Computed values

Zn2Fe3Ge in R-3m
functional: DFT (PBEsol)
density: 8.017 g/cm³
mean distance to the nearest neighbour: 2.472 Å
lattice constant a: 4.850 Å
lattice constant c: 11.31 Å
mean distance from the Zn site to its 16 nearest neighbours: 2.830 Å

cubic Cu₄As₆N₁₂O in I4̄3m
functional: DFT (r2SCAN)
density: 4.995 g/cm³
mean distance to the nearest neighbour: 1.839 Å
lattice constant a: 8.389 Å
mean distance from the As site to its 4 nearest neighbours: 1.787 Å

hexagonal CaAu₅ in P6/mmm
functional: DFT (PBEsol)
density: 14.11 g/cm³
mean distance to the nearest neighbour: 2.835 Å
lattice constant a: 5.494 Å
lattice constant c: 4.614 Å
mean distance from the Ca site to its 18 nearest neighbours: 3.449 Å

monoclinic AuAsS₄ in C2/c
functional: hybrid DFT (HSE06)
density: 4.435 g/cm³
mean distance to the nearest neighbour: 2.214 Å
lattice constant a: 8.999 Å
lattice constant b: 7.578 Å
lattice constant c: 8.898 Å
β of the conventional cell: 99.00 °

rhombohedral NiZrO₃ in R3̄
functional: hybrid DFT (HSE06)
density: 5.764 g/cm³
mean distance to the nearest neighbour: 2.039 Å
lattice constant a: 5.320 Å
lattice constant c: 13.96 Å
mean distance from the Zr site to its 6 nearest neighbours: 2.109 Å

tetragonal KNa₂AsO₄ in I4̄2m
functional: DFT (PBEsol)
density: 3.082 g/cm³
mean distance to the nearest neighbour: 1.999 Å
lattice constant a: 5.745 Å
lattice constant c: 7.313 Å
mean distance from the Na site to its 4 nearest neighbours: 2.288 Å

L12 ScPd3 in Pm-3m
functional: DFT (PBEsol)
density: 9.866 g/cm³
mean distance to the nearest neighbour: 2.788 Å
lattice constant a: 3.943 Å
mean distance from the Sc site to its 12 nearest neighbours: 2.788 Å
observed: a = 3.958 Å (diffraction)

hexagonal Zr₆WSb₂ in P6̄2m
functional: DFT (r2SCAN)
density: 8.118 g/cm³
mean distance to the nearest neighbour: 2.879 Å
lattice constant a: 7.846 Å
lattice constant c: 3.740 Å
mean distance from the W site to its 6 nearest neighbours: 2.702 Å

tetragonal RuMnIr₆ in P4/mmm
functional: DFT (PBEsol)
density: 19.84 g/cm³
mean distance to the nearest neighbour: 2.684 Å
lattice constant a: 3.796 Å
lattice constant c: 7.604 Å
mean distance from the Mn site to its 12 nearest neighbours: 2.684 Å

triclinic BaBiSe₃ in P1̄
functional: DFT (PBEsol)
density: 6.194 g/cm³
mean distance to the nearest neighbour: 2.887 Å
lattice constant a: 6.523 Å
lattice constant b: 7.425 Å
lattice constant c: 7.619 Å
mean distance from the Se site to its 2 nearest neighbours: 2.831 Å

Pb4CdS5 in I4/mmm
functional: DFT (r2SCAN)
density: 7.106 g/cm³
mean distance to the nearest neighbour: 2.745 Å
lattice constant a: 4.191 Å
lattice constant c: 29.30 Å
mean distance from the S site to its 6 nearest neighbours: 2.954 Å

monoclinic KTaI₆ in C2/m
functional: HSE06+D3
density: 4.634 g/cm³
mean distance to the nearest neighbour: 2.850 Å
lattice constant a: 8.561 Å
lattice constant b: 12.01 Å
lattice constant c: 7.118 Å
β of the conventional cell: 106.1 °

orthorhombic SrZnGeSe₄ in Ama2
functional: DFT (r2SCAN)
density: 4.722 g/cm³
mean distance to the nearest neighbour: 2.492 Å
lattice constant a: 10.93 Å
lattice constant b: 10.81 Å
lattice constant c: 6.443 Å
mean distance from the Zn site to its 4 nearest neighbours: 2.482 Å

Co5NiSe8 in F-43m
functional: DFT (r2SCAN)
density: 6.939 g/cm³
mean distance to the nearest neighbour: 2.291 Å
lattice constant a: 9.806 Å
mean distance from the Se site to its 4 nearest neighbours: 2.346 Å

PtCoCu2Al6 in P3m1
functional: DFT (r2SCAN)
density: 6.165 g/cm³
mean distance to the nearest neighbour: 2.428 Å
lattice constant a: 4.121 Å
lattice constant c: 9.944 Å
mean distance from the Co site to its 11 nearest neighbours: 2.552 Å

orthorhombic SrCaTi₂O₆ in Pmn2₁
functional: DFT (r2SCAN)
density: 4.564 g/cm³
mean distance to the nearest neighbour: 2.042 Å
lattice constant a: 7.733 Å
lattice constant b: 5.488 Å
lattice constant c: 5.478 Å
mean distance from the Ti site to its 6 nearest neighbours: 1.962 Å